Simulation summary

Q: What does PW91 give for a tetragonal magnesium difluoride(001) slab (7.5 Å film)?
A: The valence band maximum below the vacuum level is 7.79 eV.

Task: estimate the HSE06 result for a two-dimensional crystal of ordered W0.5Mo0.5O3 (Amm2) (2 layers) (remark: doubtful).
Answer: valence band maximum below the vacuum level 8.40 eV

Task: estimate the HSE06@PBE result for a GaAlS3(001) slab (C2/m) (6.9 Å film).
Answer: valence band maximum below the vacuum level 7.34 eV

Task: estimate the WC result for a zinc-blende gallium monoarsenide(110) slab (8.0 Å film).
Answer: valence band maximum below the vacuum level 4.98 eV
As measured, it has an ionisation energy of 5.4 eV (single crystal, (110) face, cleaved surface, photoelectric yield spectra).

Q: What does HSE06@PBE give for a wurtzite zinc monoselenide(11-20) slab (P63mc) (6.0 Å film)?
A: The valence band maximum below the vacuum level is 6.58 eV.
Experiment gives ZnSe (phase not stated) an ionisation energy of 6.82 eV (photothreshold).

Q: What does LDA give for an o-hafnium(IV) oxide(100) slab (Pca21) (7.8 Å film)?
A: The valence band maximum below the vacuum level is 7.41 eV.

Task: estimate the LDA+SOC result for a sheet of Pt3S3Te2Se (remark: doubtful).
Answer: valence band maximum below the vacuum level 5.08 eV

Task: estimate the HSE06@PBE result for a GaAlO3(11-20) slab (R3c) (4.9 Å film).
Answer: valence band maximum below the vacuum level 8.13 eV

Task: estimate the PBEsol result for an ordered Sc0.5Al0.5N(001) slab (I41/amd) (4.2 Å film).
Answer: valence band maximum below the vacuum level 3.68 eV

Q: What does BLYP give for a GaAl2N3(010) slab (Imm2) (18.7 Å film)?
A: The valence band maximum below the vacuum level is 5.41 eV.

Q: What does r2SCAN+D3(BJ)-ATM give for an ordered Zr0.25Hf0.75O2(100) slab (Cmmm) (10.3 Å film)?
A: The valence band maximum below the vacuum level is 7.21 eV.

Task: estimate the HSE06 result for a two-dimensional crystal of ordered Zn0.5Hg0.5TiO2Cl2 (remark: doubtful).
Answer: valence band maximum below the vacuum level 8.35 eV

Task: estimate the revPBE+D3(BJ) result for the (110) surface plane of diamond (carbon) (5.0 Å film, hydrogen-capped).
Answer: valence band maximum below the vacuum level 3.40 eV

Task: estimate the PBE result for the (11-20) surface of InAlSb2 (R3m) (4.5 Å film).
Answer: valence band maximum below the vacuum level 4.94 eV

Task: estimate the HSE06 result for a PbGeSSe(100) slab (Pmn21) (6.1 Å film).
Answer: valence band maximum below the vacuum level 4.64 eV

Q: What does rev-vdW-DF2 give for the (100) surface of Ge2Si (Pmn21) (7.8 Å film, hydrogen-capped)?
A: The valence band maximum below the vacuum level is 4.65 eV.

Task: estimate the HSE06@PBE result for a two-dimensional crystal of CdI2-type magnesium diiodide (P-3m1) (4 layers).
Answer: valence band maximum below the vacuum level 6.96 eV

Task: estimate the PBEsol+D3 result for an ordered Mg0.5Zn0.5Se(11-20) slab (R3m) (4.1 Å film).
Answer: valence band maximum below the vacuum level 6.07 eV

Task: estimate the PBE result for a SnGe2SeTe2(11-20) slab (P3m1) (4.2 Å film).
Answer: valence band maximum below the vacuum level 4.77 eV

Task: estimate the HSE06@PBE result for the (11-20) surface of NaSbSeTe (R3m) (4.2 Å film).
Answer: valence band maximum below the vacuum level 4.90 eV

Q: What does LDA give for a CdSiNSb(11-20) slab (P3m1) (7.8 Å film)?
A: The valence band maximum below the vacuum level is 5.05 eV.

Q: What does HSE06@PBE give for a (110)-oriented film of ordered Mg0.5Zn0.5O (about 8 Å thick ({100} on the underlying cubic axes), with Sn for the outermost Zn)?
A: The valence band maximum below the vacuum level is 5.67 eV.

Q: What does LDA give for the (001) surface of Na3SbS4 (I-43m) (17.8 Å film)?
A: The valence band maximum below the vacuum level is 6.17 eV.

Q: What does PBE give for the (0001) surface of α-Ga2O3 (R-3c) (9.1 Å film)?
A: The valence band maximum below the vacuum level is 6.85 eV.

Task: estimate the HSE06@PBE result for a Ga2AlNP2(100) slab (Imm2) (7.2 Å film).
Answer: valence band maximum below the vacuum level 5.58 eV

Q: What does r2SCAN give for a sheet of Sn4Mg3CdO8 (remark: doubtful)?
A: The valence band maximum below the vacuum level is 5.73 eV.

Task: estimate the HSE06@PBE result for a sheet of Bi2Sb2Se3Te3 (Pm) (2 layers) (remark: doubtful).
Answer: valence band maximum below the vacuum level 4.79 eV

Task: estimate the PBE0@PBE result for a BaCdAsF(100) slab (P4/nmm) (8.8 Å film).
Answer: valence band maximum below the vacuum level 4.24 eV

Q: What does RPBE give for the (010) surface of PbSO3 (P21/m) (10.6 Å film)?
A: The valence band maximum below the vacuum level is 5.85 eV.

Q: What does PBE give for the (11-20) surface of CuPt-ordered Ga2AsSb (R3m) (4.2 Å film)?
A: The valence band maximum below the vacuum level is 4.93 eV.

Q: What does PBEsol give for the (11-20) surface of GeSi2 (P3m1) (5.8 Å film, hydrogen-capped)?
A: The valence band maximum below the vacuum level is 4.73 eV.

Q: What does LDA give for a two-dimensional crystal of β-gallium monosulfide (P63/mmc) (3 layers)?
A: The valence band maximum below the vacuum level is 6.03 eV.
As measured, GaS (P63/mmc) has an ionisation energy of 6.5 eV (ultraviolet photoemission in ultrahigh vacuum).